Computed values

Within GGA-PBEsol, rhombohedral GeSe (R3m) is found to have a wavenumber of the lowest-lying optical phonon at the Brillouin zone centre (negative if imaginary) of 67.44 1/cm.
rhombohedral Pt3Pd2Ni2 (R3m) was studied in GGA-PBE, where its net magnetic moment μ equals 0.38 Bohr magnetons per atom.
Within GGA-PBE, cubic PbSrTiZrO6 (F-43m) (remark: doubtful) is found to have a conduction-band effective mass of 0.65 mₑ.
orthorhombic TaNbAsP (Imm2) (biaxial ε∥ = +2.4%, (001) plane) was studied in rSCAN, where its electronic density of states near the Fermi level (within about 0.2 eV) equals 0.172 states/eV per atom.
Within Stillinger-Weber (force field), trigonal CdZn2S3 (P3m1) (biaxial ε∥ = -1.2%, (0001) plane) is found to have a V/N of 21.1 Å³ per atom.
perovskite-type Sc3BIn was studied in GGA-PBEsol, where its V/N equals 20.0 Å³ per atom. When it is measured, the volume is 18.96 Å³/atom (diffraction).
triclinic HgV2P4O14 (P-1) (biaxial ε∥ = -2%, (010) plane) was studied in r²SCAN, where its net magnetic moment μ equals 0.19 Bohr magnetons per atom.
tetragonal ZrTiO4 (zirconium titanate) (I-4m2) (biaxial ε∥ = +4.5%, (001) plane) was studied in PET-OMat-S (machine-learned potential), where its V/N equals 13.7 Å³ per atom.
A nanosheet of VSeTe (uniaxial strain of +2% parallel to the shortest primitive vector) was studied in GGA-PBEsol, where its net magnetic moment μ equals 0.33 Bohr magnetons per atom.
Within GLLB-SC, rhombohedral SrTiO3 (strontium titanate) (R3m) is found to have a calculated direct band gap of 4.666 eV. As measured, SrTiO3 (cubic perovskite, Pm-3m) has a smallest direct gap of 3.77 eV (single crystal, 300 K, spectroscopic ellipsometry).
Within GGA-PBEsol, orthorhombic HfTiNb2N4 (Pmm2) is found to have an a-axis length of 3.081 Å, a b-axis lattice constant of 4.372 Å, a unit-cell edge length c of 6.204 Å, a density of 9.302 g/cm³, an average distance from each atom to its closest neighbor of 2.161 Å and a distance from niobium to the closest atom in its first coordination shell of 2.186 Å.
monoclinic W3MoSi8 (C2/m) (at 2.5 gigapascals) was studied in GGA-PBEsol, where its V/N equals 13.2 Å³ per atom.
A nanosheet of GeSb2S4 (+0.5% in-plane biaxial strain) was studied in optB88-vdW (remark: doubtful: the gap is so narrow that the bands may be crossed or inverted), where its calculated direct band gap equals 0.435 eV.
La4Y2O9 (R3) (+0.5% biaxial strain in the (0001) plane) was studied in GGA-PBEsol, where its energy relative to the unstrained structure equals 0.559 meV per atom and its average in-plane normal stress (+ tensile, − compressive) equals 1.234 GPa.
rhombohedral WNi (R-3m) was studied in GGA-PBEsol, where its a-axis length equals 2.675 Å, its unit-cell edge length c equals 12.89 Å, its density equals 15.12 g/cm³ and its average distance from each atom to its closest neighbor equals 2.646 Å.
Within r²SCAN, monoclinic Ag2Cu3InSn2 (Pm) (at 3 gigapascals) is found to have an a-axis length of 5.314 Å, a b-axis lattice constant of 4.151 Å, a unit-cell edge length c of 6.370 Å, a density of 9.036 g/cm³, an average distance from each atom to its closest neighbor of 2.629 Å and a distance from indium to the closest atom in its first coordination shell of 2.708 Å.